Computed values

1. C6I6 (P21/c, monoclinic): rVV10 volume 25.0 Å3/atom; vs observed: volume = 25.07 Å³/atom (100 K, diffraction)
2. FeTiAs (P-62m): LDA magnetization M 0.46 μ_B/atom